LiY2Cu2 in P4/mbm, at 2 GPa by r²SCAN => lattice constant a 7.565 Å, lattice parameter c 3.606 Å, calculated density 5.019 g/cc, mean nearest-neighbour distance 2.782 Å, shortest Li–X distance (X in the first shell) 3.010 Å, d_max from Li to its first coordination shell 3.606 Å
CBr2Se4 in No. 33 by r²SCAN+D3(BJ) => lattice constant a 20.88 Å, b-axis length 4.161 Å, lattice parameter c 8.684 Å, calculated density 4.293 g/cc, mean nearest-neighbour distance 2.126 Å, shortest C–X distance (X in the first shell) 1.836 Å; vs experiment: a = 21.169, b = 4.176, c = 8.496 Å (diffraction, on the paper's own axes)
Ni5Nb in No. 216, at 3 gigapascals by r²SCAN => lattice constant a 6.501 Å, calculated density 9.342 g/cc, mean nearest-neighbour distance 2.423 Å, shortest Nb–X distance (X in the first shell) 2.696 Å, d_max from Nb to its first coordination shell 2.815 Å, ΔV/V -1.238 %
C6H10O6 in No. 5, at 2 gigapascals by HSE06+D3 => lattice constant a 14.61 Å, b-axis length 4.032 Å, lattice parameter c 6.712 Å, calculated density 1.682 g/cc, mean nearest-neighbour distance 1.130 Å, shortest H–X distance (X in the first shell) 1.016 Å
TiZrHf2N4 in No. 12, uniaxial [100] strain of -2% by r²SCAN => lattice constant a 10.28 Å, b-axis length 3.191 Å, lattice parameter c 5.512 Å, calculated density 10.29 g/cc, mean nearest-neighbour distance 2.200 Å, shortest Zr–X distance (X in the first shell) 2.264 Å
Au2MnLi in No. 225, parallel spins by GGA-PBEsol => lattice constant a 6.218 Å, calculated density 12.59 g/cc, mean nearest-neighbour distance 2.692 Å
α-KrF2 by HSE06+D3 => lattice constant a 4.269 Å, lattice parameter c 6.582 Å, calculated density 3.373 g/cc, mean nearest-neighbour distance 1.878 Å, shortest Kr–X distance (X in the first shell) 1.878 Å, d_max from Kr to its first coordination shell 1.878 Å; vs experiment: a = 4.179, c = 6.489 Å (single crystal, 148 K, single-crystal X-ray diffraction); KrF2 (tetragonal): density = 3.24 g/cm³ (298 K)
RuCs2F6 in No. 164 by GGA-PBEsol => lattice constant a 6.169 Å, calculated density 4.816 g/cc, mean nearest-neighbour distance 2.192 Å; vs experiment: a = 6.23, c = 5 Å (hexagonal, X-ray powder diffraction)
Ti7Te in Fm-3m, at 3 GPa by r²SCAN => lattice constant a 8.169 Å, calculated density 5.637 g/cc, mean nearest-neighbour distance 2.888 Å, shortest Te–X distance (X in the first shell) 2.888 Å, d_max from Te to its first coordination shell 2.888 Å, ΔV/V -2.411 %
In2NiAg in No. 156, at 16 gigapascals by r²SCAN => lattice constant a 2.991 Å, lattice parameter c 8.530 Å, calculated density 9.958 g/cc, mean nearest-neighbour distance 2.612 Å, shortest Ni–X distance (X in the first shell) 2.520 Å, d_max from Ni to its first coordination shell 2.569 Å
Cd3SnSTe3 in No. 156, (11-20) biaxial strain, ε = +1.6% by HSE06 => lattice constant a 4.760 Å, lattice parameter c 14.33 Å, calculated density 5.225 g/cc, mean nearest-neighbour distance 2.776 Å, shortest S–X distance (X in the first shell) 2.565 Å, d_max from S to its first coordination shell 2.754 Å
GaAlFe6B in No. 174, ISPIN = 1 by GGA-PBEsol => lattice constant a 6.412 Å, lattice parameter c 2.604 Å, calculated density 7.926 g/cc, mean nearest-neighbour distance 2.224 Å
Cs2InSb in P21/m, -0.5% uniaxial strain along [010] by HSE06 => lattice constant a 7.905 Å, b-axis length 4.642 Å, lattice parameter c 11.41 Å, calculated density 4.183 g/cc, mean nearest-neighbour distance 3.421 Å, shortest In–X distance (X in the first shell) 2.923 Å
Al3Ir2Mn in No. 123 by GGA-PBEsol => lattice constant a 2.948 Å, lattice parameter c 8.970 Å, calculated density 11.09 g/cc, mean nearest-neighbour distance 2.554 Å, shortest Al–X distance (X in the first shell) 2.531 Å, d_max from Al to its first coordination shell 3.050 Å
SnGe2Si3N8 in No. 9 by r²SCAN => lattice constant a 8.103 Å, b-axis length 14.11 Å, lattice parameter c 5.880 Å, calculated density 4.549 g/cc, mean nearest-neighbour distance 1.766 Å, β (conventional cell) 91.69 °
NiRh2ScB in No. 123 by GGA-PBEsol => lattice constant a 4.077 Å, lattice parameter c 3.850 Å, calculated density 8.308 g/cc, mean nearest-neighbour distance 2.146 Å
Mg2Ge3ZnS6 in No. 10, at 9 gigapascals by r²SCAN => lattice constant a 6.242 Å, b-axis length 3.610 Å, lattice parameter c 8.845 Å, calculated density 4.368 g/cc, mean nearest-neighbour distance 2.540 Å, shortest S–X distance (X in the first shell) 2.531 Å
Zn3Ni7 in No. 12, ISPIN = 1 by GGA-PBEsol => lattice constant a 12.71 Å, b-axis length 3.582 Å, lattice parameter c 4.966 Å, calculated density 9.172 g/cc, mean nearest-neighbour distance 2.454 Å
Ge9Sn in No. 82, (001) biaxial strain, ε = +1.6% by r²SCAN => lattice constant a 9.257 Å, lattice parameter c 5.700 Å, calculated density 5.252 g/cc, mean nearest-neighbour distance 2.494 Å, shortest Ge–X distance (X in the first shell) 2.476 Å, d_max from Ge to its first coordination shell 2.640 Å
Ga3Sc5N8 in No. 21 by r²SCAN => lattice constant a 6.304 Å, b-axis length 8.687 Å, lattice parameter c 6.305 Å, calculated density 5.252 g/cc, mean nearest-neighbour distance 2.147 Å
InNiCoSb in No. 51, (100) biaxial strain, ε = +3% by GGA-PBEsol => lattice constant a 4.854 Å, b-axis length 4.067 Å, lattice parameter c 6.999 Å, calculated density 8.513 g/cc, mean nearest-neighbour distance 2.520 Å, shortest Ni–X distance (X in the first shell) 2.427 Å
Ti6O in No. 163 by r²SCAN => lattice constant a 5.109 Å, lattice parameter c 9.462 Å, calculated density 4.707 g/cc, mean nearest-neighbour distance 2.091 Å, shortest O–X distance (X in the first shell) 2.091 Å, d_max from O to its first coordination shell 2.091 Å; vs experiment: a = 5.14, c = 9.48 Å (diffraction)
Ni3B2 in No. 127, at 6 gigapascals by GGA-PBEsol => lattice constant a 5.335 Å, lattice parameter c 2.842 Å, calculated density 8.117 g/cc, mean nearest-neighbour distance 2.010 Å, first-shell ⟨d⟩ at the Ni site 2.118 Å; vs experiment: Ni3B2 (phase not stated) at ambient pressure: density = 7.5 g/cm³ (pycnometric)
AgScSrSSe2 in No. 63 by r²SCAN => lattice constant a 4.055 Å, b-axis length 13.47 Å, lattice parameter c 10.16 Å, calculated density 5.153 g/cc, mean nearest-neighbour distance 2.646 Å
Pb7Lu3 in No. 65 by r²SCAN => lattice constant a 4.538 Å, b-axis length 26.85 Å, lattice parameter c 4.538 Å, calculated density 11.87 g/cc, mean nearest-neighbour distance 3.210 Å
Co2NiGe2 in No. 127, at 20 gigapascals by r²SCAN => lattice constant a 6.474 Å, lattice parameter c 2.618 Å, calculated density 9.742 g/cc, mean nearest-neighbour distance 2.299 Å, shortest Co–X distance (X in the first shell) 2.263 Å, d_max from Co to its first coordination shell 2.818 Å
FeSeO in No. 14, (100) biaxial strain, ε = -1.2% by HSE06 => lattice constant a 5.356 Å, b-axis length 5.174 Å, lattice parameter c 5.286 Å, calculated density 7.027 g/cc, mean nearest-neighbour distance 1.907 Å, shortest Se–X distance (X in the first shell) 1.843 Å
RuCu3Al8 in C222, +1.2% biaxial strain in the (010) plane by r²SCAN => lattice constant a 4.960 Å, b-axis length 8.332 Å, lattice parameter c 8.645 Å, calculated density 4.718 g/cc, mean nearest-neighbour distance 2.525 Å, shortest Cu–X distance (X in the first shell) 2.480 Å
UAsSb in No. 129 by GGA-PBEsol => lattice constant a 4.081 Å, lattice parameter c 8.200 Å, calculated density 10.57 g/cc, mean nearest-neighbour distance 2.842 Å; vs experiment: a = 4.152, c = 8.463 Å (diffraction), density = 9.9 g/cm³ (Cu2Sb type, X-ray density, X-ray diffraction)
AlIn5P5Sb in No. 156, uniaxial [1-100] strain of -1% by r²SCAN => lattice constant a 4.166 Å, lattice parameter c 20.72 Å, calculated density 4.646 g/cc, mean nearest-neighbour distance 2.527 Å, shortest P–X distance (X in the first shell) 2.357 Å, d_max from P to its first coordination shell 2.573 Å
TiTa4C5 in No. 166 by r²SCAN => lattice constant a 3.140 Å, lattice parameter c 38.40 Å, calculated density 12.64 g/cc, mean nearest-neighbour distance 2.215 Å
CuAu-ordered GaInP2, (001) biaxial strain, ε = +1.2% by GGA-PBEsol => lattice constant a 4.037 Å, lattice parameter c 5.619 Å, calculated density 4.470 g/cc, mean nearest-neighbour distance 2.427 Å, shortest Ga–X distance (X in the first shell) 2.393 Å, d_max from Ga to its first coordination shell 2.393 Å